Simulation summary

* Zn2Mo3O8 [P3m1]: r2SCAN+U calculated band gap 2.37 eV [observed: Zn2Mo3O8 (polar hexagonal A2Mo3O8 (kamiokite type), P63mc): band gap = 1.75 eV (single crystal, optical transmittance)]
* KAlH4 [I4_1/amd]: HSE06 hybrid DFT calculated least direct gap 6.60 eV